DFT results

When VRh3 (space group Pm-3m) is calculated with DFT (PBEsol), the intrinsic resistivity at 300 K is 10 micro-ohm cm. Measurements on unstrained IrO2 (P42/mnm) find a resistivity of 30 μΩ cm (295 K). We ran DFT (PBEsol) on IrO2 (space group P4_2/mnm) (-3% uniaxial strain parallel to [001]) and found that its intrinsic resistivity at 300 K is 8 micro-ohm cm. We ran DFT (PBEsol) on Ta2MoGa (space group P4/mmm) and found that its intrinsic resistivity at 300 K is 27 micro-ohm cm. We ran DFT (PBEsol) on CaScSe2 (space group R-3m) (fixed CaYSe2 cell) and found that its intrinsic resistivity at 300 K is 40 micro-ohm cm. We ran DFT (PBEsol) on Zr4InO2Se (space group P-6m2) and found that its intrinsic resistivity at 300 K is 119 micro-ohm cm. We ran r2SCAN meta-GGA on HfZr3C2N2 (space group Cmmm) and found that its intrinsic resistivity at 300 K is 14 micro-ohm cm. We ran DFT (PBEsol) on SrScAg2 (space group P4/mmm) and found that its intrinsic resistivity at 300 K is 24 micro-ohm cm. When Ta4BN (space group I-4m2) is calculated with r2SCAN meta-GGA, the intrinsic resistivity at 300 K is 115 micro-ohm cm. When LaAu2Pt3 (space group Cmmm) is calculated with r2SCAN meta-GGA, the intrinsic resistivity at 300 K is 29 micro-ohm cm. When AlNi2In (space group P6_3/mmc) is calculated with DFT (PBEsol), the intrinsic resistivity at 300 K is 6 micro-ohm cm. We ran DFT (PBEsol) on Hf3Sn (space group Pm-3m) and found that its intrinsic resistivity at 300 K is 37 micro-ohm cm. When HfPd5Al (space group P4/mmm) is calculated with DFT (PBEsol), the intrinsic resistivity at 300 K is 6 micro-ohm cm. As measured, unstrained CoSi2 (fluorite, Fm-3m) has a resistivity of 15 μΩ cm (298 K, approximate). We ran r2SCAN meta-GGA on fluorite-type CoSi2 (space group Fm-3m) (-2% uniaxial strain along [111]) and found that its intrinsic resistivity at 300 K is 9 micro-ohm cm. When Ti5HfCN5 (space group P3m1) is calculated with DFT (PBEsol), the intrinsic resistivity at 300 K is 20 micro-ohm cm. We ran DFT (PBEsol) on YZnGa3 (space group I4mm) and found that its intrinsic resistivity at 300 K is 25 micro-ohm cm. When TiV5Al2C4 (space group P3m1) is calculated with DFT (PBEsol), the intrinsic resistivity at 300 K is 22 micro-ohm cm. When Ca2Li3Ga (space group Cm) is calculated with r2SCAN meta-GGA, the intrinsic resistivity at 300 K is 51 micro-ohm cm. We ran r2SCAN meta-GGA on HfSc2B6 (space group P6/mmm) and found that its intrinsic resistivity at 300 K is 9 micro-ohm cm. When A15 Mo3Sn (space group Pm-3n) is calculated with r2SCAN meta-GGA, the intrinsic resistivity at 300 K is 18 micro-ohm cm. When TaMoW2 (space group Fm-3m) (fixed TaNbW2 cell) is calculated with r2SCAN meta-GGA, the intrinsic resistivity at 300 K is 6 micro-ohm cm. When MgScRh4 (space group F-43m) (on the lattice of MgLaRh4) is calculated with DFT (PBEsol), the intrinsic resistivity at 300 K is 49 micro-ohm cm. We ran DFT (PBEsol) on ZrNbN2 (space group Pmma) and found that its intrinsic resistivity at 300 K is 26 micro-ohm cm. When WN (space group P6_3mc) is calculated with r2SCAN meta-GGA, the intrinsic resistivity at 300 K is 59 micro-ohm cm. When CaZn2AlSi (space group Imm2) is calculated with DFT (PBEsol), the intrinsic resistivity at 300 K is 11 micro-ohm cm.